Computed values

When tetragonal V5Pt4Pd (space group #123) is calculated with r2SCAN meta-GGA, the lattice parameter a is 2.683 angstrom and the c is 19.46 angstrom. When Sn substituting for Ga (site 6 of 6) in Ga3PAsSb (space group Pm) (1 in 12) is calculated with r2SCAN meta-GGA, the lattice parameter a is 5.732 angstrom, the length of lattice vector b is 4.159 angstrom, the c is 12.29 angstrom, the mean distance between the dopant and its 4 nearest neighbours is 2.661 angstrom and the ΔV/V (per-atom volumes) is 2.954 %. When monoclinic Pb7STe6 (space group #12) is calculated with r2SCAN meta-GGA, the lattice parameter a is 7.903 angstrom, the length of lattice vector b is 4.564 angstrom and the c is 26.19 angstrom. We ran r2SCAN meta-GGA on Si replacing Ge (5-fold site) in post-titanite CaGe2O5 (site fraction 1/8) and found that its lattice parameter a is 7.270 angstrom, its length of lattice vector b is 8.248 angstrom, its c is 5.702 angstrom, its mean distance between the dopant and its 5 nearest neighbours is 1.752 angstrom and its ΔV/V (per-atom volumes) is -1.498 %. When Na replacing Ti in orthorhombic CaTi2O4 (space group #63) (12.5% Na-doped) is calculated with r2SCAN meta-GGA, the lattice parameter a is 3.058 angstrom, the length of lattice vector b is 9.790 angstrom, the c is 10.10 angstrom, the mean distance between the dopant and its 6 nearest neighbours is 2.221 angstrom and the ΔV/V (per-atom volumes) is 1.163 %. When Nb substituting for Mo in MoOCl3 (space group P21/c) (1 in 8) is calculated with r²SCAN+rVV10, the lattice parameter a is 5.664 angstrom, the length of lattice vector b is 13.43 angstrom, the c is 6.022 angstrom, the average nearest-neighbor distance at the doped site is 1.680 angstrom and the ΔV/V (per-atom volumes) is 0.638 %. We ran r2SCAN meta-GGA on Se replacing Mg in chalcopyrite MgGeP2 (site fraction 1/8) and found that its lattice parameter a is 5.777 angstrom, its c is 10.58 angstrom, its mean distance between the dopant and its 4 nearest neighbours is 2.739 angstrom and its ΔV/V (per-atom volumes) is 0.346 %. We ran r2SCAN meta-GGA on monoclinic Ti2Te3 (space group #12) and found that its lattice parameter a is 14.46 angstrom, its length of lattice vector b is 3.954 angstrom, its c is 10.47 angstrom, its D_calc is 6.244 g/cc, its ⟨dNN⟩ is 2.749 angstrom and its β angle of the conventional unit cell is 121.8 °. We ran r2SCAN meta-GGA on Sn substituting for Ga (9-fold site) in SrAu6Ga4 (space group P-6m2) (1 in 12) and found that its lattice parameter a is 7.461 angstrom, its c is 4.392 angstrom, its mean distance between the dopant and its 9 nearest neighbours is 2.904 angstrom and its ΔV/V (per-atom volumes) is 1.983 %. When P replacing Sn in kesterite Cu2ZnSnSe4 (space group #82) (site fraction 1/4) is calculated with r2SCAN meta-GGA, the lattice parameter a is 5.685 angstrom, the c is 11.27 angstrom, the mean distance between the dopant and its 4 nearest neighbours is 2.437 angstrom and the ΔV/V (per-atom volumes) is -1.526 %. We ran r2SCAN meta-GGA on Ga replacing Al in cubic TaRuCoAl (space group #216) (site fraction 1/8) and found that its lattice parameter a is 6.060 angstrom, its mean distance between the dopant and its 8 nearest neighbours is 2.636 angstrom and its ΔV/V (per-atom volumes) is -0.001 %. When P substituting for C (site 5 of 5) in Si6C5Ge (space group Pm) (5% P) is calculated with r2SCAN meta-GGA, the lattice parameter a is 5.673 angstrom, the length of lattice vector b is 3.187 angstrom, the c is 7.976 angstrom, the mean distance between the dopant and its 4 nearest neighbours is 2.219 angstrom and the ΔV/V (per-atom volumes) is 2.368 %. When Y2Co12P7 (space group P-6) is calculated with r2SCAN meta-GGA, the lattice parameter a is 8.903 angstrom and the c is 3.633 angstrom. In experiments on it, a = 9.055 Å (powder X-ray diffraction). When Hg5Se3Te2 (space group Cm) is calculated with r2SCAN meta-GGA, the lattice parameter a is 7.757 angstrom, the length of lattice vector b is 22.42 angstrom and the c is 4.481 angstrom. We ran r2SCAN meta-GGA on Sc replacing Ta (next to 6 Nb and 2 Ta) in orthorhombic ordered Ta0.1875Nb0.8125 (space group #38) (site fraction 1/6) and found that its lattice parameter a is 6.618 angstrom, its length of lattice vector b is 9.365 angstrom, its c is 9.372 angstrom, its mean distance between the dopant and its 8 nearest neighbours is 2.926 angstrom and its ΔV/V (per-atom volumes) is 0.687 %. We ran r2SCAN meta-GGA on tetragonal MnFeCo2 (space group #123) and found that its lattice parameter a is 4.023 angstrom and its c is 2.837 angstrom. When Pb substituting for In (site 2 of 3) in Sc5In3N8 (space group P4mm) (8.33% Pb) is calculated with r2SCAN meta-GGA, the lattice parameter a is 3.227 angstrom, the c is 18.37 angstrom, the mean distance between the dopant and its 6 nearest neighbours is 2.366 angstrom and the ΔV/V (per-atom volumes) is 0.750 %. When Ir replacing Co (13-fold site) in tetragonal Ti3Co2 (space group #123) (site fraction 1/16) is calculated with DFT (PBEsol), the lattice parameter a is 2.953 angstrom, the c is 15.51 angstrom, the mean distance between the dopant and its 13 nearest neighbours is 2.739 angstrom and the ΔV/V (per-atom volumes) is 0.883 %. When orthorhombic GeSb2Te4 (space group #55) is calculated with r²SCAN+rVV10, the lattice parameter a is 8.023 angstrom, the length of lattice vector b is 14.02 angstrom, the c is 4.161 angstrom, the D_calc is 5.867 g/cc, the ⟨dNN⟩ is 2.841 angstrom and the mean layer spacing is 7.008 angstrom. Measurements on GeSb2Te4 (stable, layered, R-3m) find a density of 6.467 g/cm³ (calculated from lattice parameters). When monoclinic MgGa2SnN4 (space group #6) is calculated with HSE06 hybrid DFT, the lattice parameter a is 5.333 angstrom, the length of lattice vector b is 3.292 angstrom and the c is 5.729 angstrom. When Ga replacing Al (site 1 of 3) in orthorhombic Ca2Pt3CuAl4 (space group #21) (site fraction 1/12) is calculated with r2SCAN meta-GGA, the lattice parameter a is 6.085 angstrom, the length of lattice vector b is 6.098 angstrom, the c is 10.00 angstrom, the mean distance between the dopant and its 4 nearest neighbours is 2.547 angstrom and the ΔV/V (per-atom volumes) is 0.067 %. We ran r2SCAN meta-GGA on TlTe (space group C2/c) and found that its lattice parameter a is 14.57 angstrom, its length of lattice vector b is 13.20 angstrom and its c is 6.181 angstrom. When cubic Ba2WInO6 (space group #225) is calculated with r2SCAN meta-GGA, the lattice parameter a is 8.263 angstrom. When Cl replacing O in rhombohedral Ba2ScBiO6 (space group #148) (site fraction 1/18) is calculated with DFT (PBEsol), the lattice parameter a is 5.972 angstrom, the c is 14.74 angstrom, the mean distance between the dopant and its 2 nearest neighbours is 2.605 angstrom and the ΔV/V (per-atom volumes) is 5.042 %. We ran r2SCAN meta-GGA on monoclinic Ba2Cu4Zn5 (space group #12) and found that its lattice parameter a is 12.97 angstrom, its length of lattice vector b is 5.490 angstrom, its c is 7.860 angstrom and its β angle of the conventional unit cell is 127.3 °. When Ir replacing Co in cubic MoCoGa (space group #216) (site fraction 1/8) is calculated with r2SCAN meta-GGA, the lattice parameter a is 5.625 angstrom, the mean distance between the dopant and its 8 nearest neighbours is 2.516 angstrom and the ΔV/V (per-atom volumes) is 2.377 %. We ran r2SCAN meta-GGA on Ca substituting for Na in Cs2NaCoF6 (space group R-3m) (1 in 4) and found that its lattice parameter a is 6.264 angstrom, its c is 30.27 angstrom, its mean distance between the dopant and its 6 nearest neighbours is 2.248 angstrom and its ΔV/V (per-atom volumes) is 1.061 %. When hexagonal ZrP (space group #194) is calculated with r2SCAN meta-GGA, the lattice parameter a is 3.710 angstrom and the c is 12.56 angstrom. In the lab, ZrP (P63/mmc) shows a = 3.677, c = 12.53 Å (β, γ'-MoC type). We ran r2SCAN meta-GGA on Be replacing Al (site 2 of 2) in trigonal Ga2Al2As3Sb (space group #156) (site fraction 1/8) and found that its lattice parameter a is 4.042 angstrom, its c is 13.47 angstrom, its mean distance between the dopant and its 4 nearest neighbours is 2.330 angstrom and its ΔV/V (per-atom volumes) is -1.917 %. When Se replacing Cl in cubic K4AuCl3 (space group #221) (site fraction 1/12) is calculated with r2SCAN meta-GGA, the lattice parameter a is 6.423 angstrom, the mean distance between the dopant and its 6 nearest neighbours is 3.307 angstrom and the ΔV/V (per-atom volumes) is 1.309 %. When Ba2CdSe2F2 (space group P-4m2) is calculated with r2SCAN meta-GGA, the lattice parameter a is 4.290 angstrom and the c is 9.549 angstrom. We ran r2SCAN meta-GGA on Pb replacing Ge in hexagonal Co5Ge3 (space group #193) (site fraction 1/12) and found that its lattice parameter a is 6.948 angstrom, its c is 4.802 angstrom, its mean distance between the dopant and its 9 nearest neighbours is 2.641 angstrom and its ΔV/V (per-atom volumes) is 3.794 %.